DFT results

Task: estimate the rVV10 result for a neutral Ca interstitial in CaH2O2 (P-3m1) (45-atom cell).
Answer: calculated maximum gap around the Fermi energy 3.793 eV and calculated energy gap between occupied and unoccupied states 0.000 eV

Task: estimate the PBE0 result for a neutral V_Sc center (site 2 of 2) in N5Sc4Y (C2/m, monoclinic) (30-atom host supercell) (remark: doubtful: the moment doesn't fit the electron count, so bands are partly filled on this k-mesh).
Answer: calculated maximum gap around the Fermi energy 0.884 eV, calculated energy gap between occupied and unoccupied states 0.000 eV, total magnetic moment per cell 1.5 μB and maximum atom-resolved spin moment 0.450 μB

Task: estimate the HSE06 result for rutile F2Mg.
Answer: calculated maximum gap around the Fermi energy 9.395 eV and calculated energy gap between occupied and unoccupied states 9.395 eV
When it is measured, the band gap is 12.4 eV (reflectance).

Task: estimate the r²SCAN result for a neutral Rb vacancy (next to 4 As, 2 Cs, 4 Cu and 5 Rb) in CsRb3Cu2As2 (Pm) (32-atom cell).
Answer: calculated maximum gap around the Fermi energy 1.153 eV and calculated energy gap between occupied and unoccupied states 0.000 eV

Q: What does r²SCAN give for a neutral C interstitial in TiSi2C3 (Cm) (48-atom cell)?
A: The calculated maximum gap around the Fermi energy is 1.094 eV and the calculated energy gap between occupied and unoccupied states is 1.094 eV.

Q: What does HSE06 give for a neutral Se vacancy (site 1 of 4) in Zn2SSe (Cm) (32-atom cell)?
A: The calculated maximum gap around the Fermi energy is 2.312 eV and the calculated energy gap between occupied and unoccupied states is 2.312 eV.

Task: estimate the DD-r2SCANH result for Pb7Se2Te5 (P-1, triclinic).
Answer: calculated maximum gap around the Fermi energy 1.094 eV and calculated energy gap between occupied and unoccupied states 1.094 eV

Q: What does r2SCAN+rVV10 give for a Te_Cu center in BCuS2 (I-42d, tetragonal) (1 in every 8 substituted) (remark: doubtful)?
A: The calculated maximum gap around the Fermi energy is 0.321 eV.
Experimentally, BCuS2 (I-42d) has an optical gap of 3.61 eV (at an unstated temperature, by diffuse reflectance, on a powder).

Q: What does HSE06+D3(BJ) give for a Zn_Hg center in FHHgO (P2_12_12_1, orthorhombic) (1 in every 8 substituted)?
A: The calculated maximum gap around the Fermi energy is 3.088 eV and the calculated energy gap between occupied and unoccupied states is 3.088 eV.

Task: estimate the LDA result for a Te_Zn center in zinc-blende SZn (F-43m, cubic) (1 in every 16 substituted).
Answer: calculated maximum gap around the Fermi energy 1.137 eV and calculated energy gap between occupied and unoccupied states 1.137 eV
Experiment gives undoped SZn (sphalerite, F-43m) a band gap of 3.6 eV (at Γ).

Task: estimate the rVV10 result for Te substituting for Se in AlSeAt (C2/m) (1 in 12).
Answer: calculated maximum gap around the Fermi energy 1.018 eV and calculated energy gap between occupied and unoccupied states 1.018 eV

Q: What does HSE06 give for a neutral V_Ba center (site 1 of 2) in ordered Ba0.75Ca0.25F2 (I4/mmm, tetragonal) (24-atom host supercell)?
A: The calculated maximum gap around the Fermi energy is 8.145 eV, the calculated energy gap between occupied and unoccupied states is 0.000 eV, the total magnetic moment per cell is 2 μB and the maximum atom-resolved spin moment is 0.181 μB.

Q: What does HISS give for perovskite O3TiY (remark: doubtful)?
A: The calculated maximum gap around the Fermi energy is 3.497 eV.
In the lab, it shows a band gap of 1.0 eV (Mott gap, approximate).

Q: What does HSE06 give for Zn substituting for Al in CdAl2Te4 (P-42m) (1 in 8)?
A: The calculated maximum gap around the Fermi energy is 2.175 eV and the calculated energy gap between occupied and unoccupied states is 0.000 eV.

Task: estimate the HSE06 result for a Mo_Nb center in B2NbO6Rb (Pmn2_1, orthorhombic) (1 in every 4 substituted) (remark: doubtful).
Answer: calculated maximum gap around the Fermi energy 2.327 eV

Q: What does RS-DDH give for GeIn2MgO6 (R3, rhombohedral)?
A: The calculated maximum gap around the Fermi energy is 4.494 eV and the calculated energy gap between occupied and unoccupied states is 4.494 eV.

Q: What does r2SCAN+SOC give for Cl substituting for Se in BaAg2SiSe2Te2 (C2) (1 in 8)?
A: The calculated maximum gap around the Fermi energy is 0.794 eV and the calculated energy gap between occupied and unoccupied states is 0.000 eV.

Q: What does B3LYP give for a Ca_Sr center (14-fold site) in O2Sn3Sr9 (P-3m1, trigonal) (x_Ca = 3.7%) (remark: doubtful: the step to a band edge, which was taken from another method's bands, may not hold here)?
A: The calculated maximum gap around the Fermi energy is 0.879 eV and the calculated energy gap between occupied and unoccupied states is 0.879 eV.

Q: What does SCAN give for a neutral V_As center (site 8 of 8) in ordered In0.375Ga0.125Al0.5As (Pm, monoclinic) (32-atom host supercell) (remark: doubtful)?
A: The calculated maximum gap around the Fermi energy is 0.464 eV.

Q: What does CAM-B3LYP give for a neutral v_Fe center in FeO4V (Imma, orthorhombic) (24-atom host supercell)?
A: The calculated maximum gap around the Fermi energy is 3.541 eV, the calculated energy gap between occupied and unoccupied states is 3.541 eV, the total magnetic moment per cell is 4 μB and the maximum atom-resolved spin moment is 3.175 μB.
Experiment gives undoped FeO4V (P-1) an optical gap of 2.1 eV.

Q: What does HSE06 give for a P_S center (next to 1 Hf) in Ba2HfOS3 (Immm, orthorhombic) (1 in every 15 substituted)?
A: The calculated maximum gap around the Fermi energy is 1.576 eV, the calculated energy gap between occupied and unoccupied states is 1.576 eV, the total magnetic moment per cell is 1 μB and the maximum atom-resolved spin moment is 0.553 μB.

Q: What does DD-r2SCANH give for a S_Se center in CuFSeSr (P4/nmm, tetragonal) (1 in every 8 substituted)?
A: The calculated maximum gap around the Fermi energy is 3.141 eV and the calculated energy gap between occupied and unoccupied states is 3.141 eV.
In experiments on CuFSeSr (P4/nmm), the band gap is 2.8 eV (film, UV-vis-NIR optical transmission).

Task: estimate the HSE06 result for an Ag_S center in orthorhombic InS (1 in every 16 substituted) (remark: doubtful).
Answer: calculated maximum gap around the Fermi energy 0.368 eV and calculated energy gap between occupied and unoccupied states 0.000 eV
In the lab, undoped InS (orthorhombic, Pnnm) shows a band gap of 2.11 eV (single crystal, 10 K, optical absorption).

Task: estimate the r2SCAN+rVV10 result for a Ca_W center in Ba2O5W (Pnma, orthorhombic) (1 in every 4 substituted).
Answer: calculated maximum gap around the Fermi energy 2.248 eV and calculated energy gap between occupied and unoccupied states 0.355 eV
Experiment gives undoped Ba2O5W (Pnma) a band gap of 3.9 eV (powder, UV-vis diffuse reflectance).